Compound; Space group; Case; Functional; Remark; Result; observed
TaCu; No. 12; -; MACE-MPA-0 (machine-learned potential); -; B0 166 GPa; -
Ca2In3As3; P4mm; -; LDA; doubtful: it includes the strain energy of another functional's geometry; formation enthalpy -0.51 eV/atom; -
NaCuBr2; No. 166; -; r2SCAN+rVV10; -; theoretical minimum vertical band gap 1.885 eV; -
ordered RbCaCl2.5Br0.5; No. 65; -; PET-MAD-S 1.6+D3(BJ) (machine-learned potential); -; "shear modulus (VRH average) 13.59 GPa; E_Hill 34.79 GPa; Poisson's ratio (Hill) 0.280; longitudinal sound speed in the polycrystalline material 4.062 km/s; shear sound speed (polycrystalline) 2.247 km/s; Debye characteristic temperature from elastic data 236.4 K"; -
GeC; R-3m; on the lattice of SiC; PBE; -; B0 257 GPa; -
ordered W0.5Mo0.5S2; No. 187; +1% [11-20] uniaxial strain; optB88-vdW; -; V/N 18.5 Å3/atom; -
ordered In0.5Ga0.5Se0.5Te0.5; -; nanosheet; r2SCAN; doubtful; IP 5.65 eV; -
ZrSn3S8; -; nanosheet, biaxially strained in plane by +1.2%; LDA; -; harmonic average of the effective mass of holes over crystal directions 0.369 mₑ; -
AgInCl4; C2/m; -; PBE+D3; -; theoretical electronic band gap 1.68 eV; -
Li4GeO4; P-1; on the lattice of Li4SiO4; PBEsol; -; "average nearest-neighbor distance 1.827 angstrom; ⟨d⟩ from the Ge site to its 4 NNs 1.755 angstrom"; -
Y2VCrO6; No. 123; -; SevenNet-0 (machine-learned potential); -; V/N 11.7 Å3/atom; -
VSi; Amm2; -0.5% uniaxial strain along [001]; MACE-MPA-0 (machine-learned potential); doubtful: it relaxed to a cell whose proportions differ from the given one's by over 8%; "total energy per atom referenced to zero strain 0.079 meV per atom; axial stress under uniaxial loading (tensile positive) -0.387 GPa"; -
MoNbCN; R3m; -; LDA; -; DOS within ~0.2 eV of EF 0.394 states/eV per atom; -
SnGeHfSiO8; Imm2; -; SevenNet-l3i5 (machine-learned potential); without LO-TO splitting; maximum zone-center phonon frequency (no LO-TO splitting) 803 cm-1; -
Mo6PbS8; No. 148; -3% equibiaxial strain in (0001); PBEsol; -; V/N 17.4 Å3/atom; unstrained Mo6PbS8 (R-3): volume = 18.63 Å³/atom (diffraction)
sodium indium tungstate; No. 13; P2/c ordering, 0% unlike pairs; r2SCAN; -; V/N 12.3 Å3/atom; NaInW2O8 (P2/c): volume = 12.27 Å³/atom (diffraction)
VNbO4; Cmmm; -3% uniaxial strain along [100]; PBEsol; -; "longest O–X distance (X = first-shell neighbor) 2.011 angstrom; average strain perpendicular to the loading direction 0.776 %"; -
sphalerite-type cadmium selenide; -; -1% equibiaxial strain in (001); MACE-MPA-0 (machine-learned potential); without LO-TO splitting; maximum zone-center phonon frequency (no LO-TO splitting) 150 cm-1; unstrained CdSe (zincblende, F-43m): zone-centre TO phonon = 169 cm⁻¹ (300 K)
Ge3Sn2SiN8; Pm; +3% uniaxial strain along [100]; PET-OMat-S (machine-learned potential); -; "total energy per atom referenced to zero strain 5.847 meV per atom; axial stress under uniaxial loading (tensile positive) 4.703 GPa"; -
MnFe2Co4Ni5; No. 25; -; MACE-MPA-0 (machine-learned potential); without LO-TO splitting; maximum zone-center phonon frequency (no LO-TO splitting) 249 cm-1; -
L12 Pt3Al; -; -; r2SCAN; -; "unit-cell parameter a 3.891 angstrom; mass density 17.26 g cm⁻³; average nearest-neighbor distance 2.751 angstrom; shortest Al–neighbor distance in the first coordination shell 2.751 angstrom; longest Al–X distance (X = first-shell neighbor) 2.751 angstrom"; "a = 3.877 Å (L1_2); Pt3Al (phase not stated): density = 17.453 g/cm³ (X-ray)"
Hf3N4; I-43d; -; HSE06@PBE; -; theoretical minimum vertical band gap 3.069 eV; Hf3N4 (cubic (c-Hf3N4), I-43d): band gap = 1.8 eV
Ga2AlN3; No. 146; -; rVV10; -; V/N 11.6 Å3/atom; -
ordered Ga0.25In0.25Al0.5N; No. 10; -; PBEsol; -; "unit-cell parameter a 5.212 angstrom; b-axis length 3.008 angstrom; c 5.235 angstrom; mass density 6.313 g cm⁻³; average nearest-neighbor distance 2.085 angstrom; β (conventional cell) 109.3 °"; -
CrMnV2O8; No. 12; -1% equibiaxial strain in (001); PBE; doubtful: the gap is so narrow that the bands may be crossed or inverted; theoretical electronic band gap 0.13 eV; -
ordered MoSe0.5S1.5; -; nanosheet; PBEsol; -; me* 0.51 mₑ; -
In3P2As; No. 156; +1.5% equibiaxial strain in (0001); PBE; -; V/N 28.3 Å3/atom; -
FeZn3C4; No. 71; -; SevenNet-0 (machine-learned potential); doubtful: it relaxed to a cell whose proportions differ from the given one's by over 8%; formation enthalpy 0.62 eV/atom; -
InAlSe3; No. 8; -; PBE+D3(BJ); -; me* 0.36 mₑ; -
ordered Sn0.25Si0.75O2; No. 12; -2% equibiaxial strain in (010); HSE06@PBE; -; theoretical electronic band gap 5.73 eV; -
CoCu3; No. 47; -; SevenNet-l3i5 (machine-learned potential); -; lowest q = 0 optical phonon frequency ν_opt (minus sign if imaginary) 105.2 cm-1; -
ordered InAs0.5P0.5; No. 115; -; r2SCAN; -; lowest q = 0 optical phonon frequency ν_opt (minus sign if imaginary) 60.97 cm-1; -